Computed values

Q: What does HSE06 hybrid DFT give for strontium zirconium oxide (SrZrO3) (Cmcm)?
A: The calculated lowest direct bandgap is 5.112 eV.

Q: What does vdW-DF-cx give for C2H3AgClN (P21/m)?
A: The calculated lowest direct bandgap is 3.133 eV.

Q: What does HSE06 hybrid DFT give for S1 Se5 Sn2 Zn4 (Cm)?
A: The calculated lowest direct bandgap is 2.332 eV.

Task: estimate the MGGAC result for zircon-type yttrium vanadate.
Answer: calculated lowest direct bandgap 3.534 eV
Experimentally, YVO4 (I41/amd) has a band gap of 3.8 eV.

Task: estimate the r2SCAN meta-GGA result for Ag2 As2 Ba1 Mg1 O8 (P-3) (at the lattice parameters of BaMgAg2V2O8).
Answer: calculated lowest direct bandgap 2.689 eV

Task: estimate the HSE12 result for ε-bismuth trioxide (-1.2% isotropic strain within the (001) plane).
Answer: calculated lowest direct bandgap 3.544 eV
As measured, unstrained Bi2O3 (β, tetragonal, P-421c) has a band gap of 2.58 eV.

Task: estimate the DD-r2SCANH result for Be1 Cl6 Ge1 K1 Na1 (R3) (+2% isotropic strain within the (0001) plane).
Answer: calculated lowest direct bandgap 7.188 eV

Task: estimate the AM05 result for Fe1 P1 Te1 (P21/c).
Answer: calculated lowest direct bandgap 0.910 eV

Task: estimate the PBE0 result for cubic silver(I) phosphate.
Answer: calculated lowest direct bandgap 2.651 eV and median optical transition energy 10.99 eV

Task: estimate the DFT-LDA result for O6 S1 Y2 (I-42m).
Answer: calculated lowest direct bandgap 5.318 eV

Task: estimate the BEEF-vdW result for M'-yttrium orthotantalate (P2/c) (sheared by +2.4% between the [100] and [010] axes).
Answer: calculated lowest direct bandgap 4.401 eV
Measurements on unstrained YTaO4 (C2/c) find an optical gap of 5.0 eV (single crystal, absorption edge from Tauc plots of polarized transmittance).

Task: estimate the r2SCAN meta-GGA result for sodium cyanide (NaCN) (R3m).
Answer: calculated lowest direct bandgap 5.911 eV

Q: What does r2SCAN meta-GGA give for Cd1 Hg1 Mg4 Se6 (P1)?
A: The calculated lowest direct bandgap is 2.024 eV.

Task: estimate the revM11 result for indium sulphide (In2S3) (R-3m).
Answer: calculated lowest direct bandgap 6.650 eV and median optical transition energy 11.15 eV
As measured, In2S3 (β, tetragonal, spinel type, I41/amd) has a smallest direct gap of 2.03 eV.

Q: What does HSE06 hybrid DFT give for Br3 Cs2 Tl1 (Immm)?
A: The calculated lowest direct bandgap is 4.750 eV.

Q: What does DD-RSH-CAM give for C5H5Cl3Ti (P21/m) (under 2 GPa pressure)?
A: The calculated lowest direct bandgap is 5.336 eV.

Q: What does M08-HX give for ZnO (P3m1) (+2.4% biaxial strain in the (0001) plane)?
A: The calculated lowest direct bandgap is 5.808 eV and the median optical transition energy is 14.45 eV.
In experiments on unstrained ZnO (hexagonal, P63mc), the band gap is 3.3 eV.

Task: estimate the HLE16 result for 4H-zinc(II) sulfide (uniaxial strain ε = -3% along [1-100]).
Answer: calculated lowest direct bandgap 3.618 eV
In experiments on unstrained ZnS (4H, P63mc), the band gap is 3.85 eV.

Q: What does rVV10 give for C4H9PO4S (Pc)?
A: The calculated lowest direct bandgap is 3.791 eV.

Q: What does HSE06 hybrid DFT give for Ni2 O7 Sc2 (Fd-3m)?
A: The calculated lowest direct bandgap is 1.844 eV.

Task: estimate the SCAN result for Ga1 N6 Sc5 (P4/mmm).
Answer: calculated lowest direct bandgap 0.542 eV

Task: estimate the HSE06 hybrid DFT result for As1 B2 P1 (I-42d).
Answer: calculated lowest direct bandgap 2.078 eV and hole eff. mass (directional harmonic avg.) 0.256 m_0

Q: What does r2SCAN meta-GGA give for In4 O8 Si1 (C2/m)?
A: The calculated lowest direct bandgap is 1.923 eV.

Q: What does GW (G0W0 from PBEsol) give for In1 La1 S2 (R-3m) (+3% isotropic strain within the (0001) plane)?
A: The calculated lowest direct bandgap is 2.392 eV.

Task: estimate the HSE06+D3 result for Al1 Bi1 Se1 (P21/m).
Answer: calculated lowest direct bandgap 1.268 eV

Q: What does GW (G0W0 from r2SCAN) give for Ga3N2P (Cmc21)?
A: The calculated lowest direct bandgap is 2.950 eV.

Q: What does HISS give for potassium metaniobate (KNbO3) (Pm-3m) (uniaxial strain ε = -1% along [001])?
A: The calculated lowest direct bandgap is 4.318 eV and the median optical transition energy is 7.654 eV.

Task: estimate the HSE06 hybrid DFT result for O8 Si1 Zr3 (I-42m).
Answer: calculated lowest direct bandgap 5.910 eV and hole eff. mass (directional harmonic avg.) 2.034 m_0

Task: estimate the HSE06 hybrid DFT result for Ge10SSeTe8 (C2/m).
Answer: calculated lowest direct bandgap 0.233 eV

Task: estimate the HSE06 hybrid DFT result for O1 Sc1 Si1 (R-3m).
Answer: calculated lowest direct bandgap 1.464 eV, hole eff. mass (directional harmonic avg.) 0.776 m_0 and median optical transition energy 4.274 eV

Q: What does r2SCAN meta-GGA give for Cu2 Se5 Sr2 Zr1 (C2/m) (+3% [010] uniaxial strain, lateral dimensions fixed)?
A: The calculated lowest direct bandgap is 0.440 eV.

Q: What does BEEF-vdW give for Hg1 K1 N3 O6 (R3)?
A: The calculated lowest direct bandgap is 2.041 eV.